First-principles data

crystal & symmetry & method & result & experiment \\
\hline
InAl2NAs2 & I-4m2 & PET-OMat-S+D3(BJ) (machine-learned potential) & elastic constant C44 38.89 GPa; Poisson's ratio (Hill average) 0.324; Vickers hardness (empirical estimate) 5.201 GPa; longitudinal speed of sound in a polycrystal 5.230 km/s; transverse speed of sound in a polycrystal 2.668 km/s; elastic Debye temperature 333.4 K & - \\
zincblende BeS & F4̄3m & DFT-PBEsol & elastic constant C44 82.96 GPa; Poisson's ratio (Hill average) 0.223; longitudinal speed of sound in a polycrystal 8.779 km/s; transverse speed of sound in a polycrystal 5.241 km/s; elastic Debye temperature 714.1 K & - \\
TaVB₂ & P6̄m2 & MACE-MPA-0 (machine-learned potential) & elastic constant C44 54.12 GPa; Poisson's ratio (Hill average) 0.383 & - \\
Au & - & DFT (r2SCAN) & elastic constant C44 26.14 GPa; Drude plasma energy (mean over directions) 9.143 eV; resistivity times mean free path, ρλ (mean over directions) 8.508 10⁻¹⁶ Ω m²; Poisson's ratio (Hill average) 0.443; longitudinal speed of sound in a polycrystal 3.096 km/s; transverse speed of sound in a polycrystal 0.993 km/s & C44 42 GPa (cubic, single crystal, 296.5 K), plasma energy 9.1 eV (Drude model parameter), Poisson's ratio 0.42, longitudinal speed of sound 3240 m/s (293 K, hard drawn), transverse speed of sound 1.2 km/s (polycrystal, 295 K) \\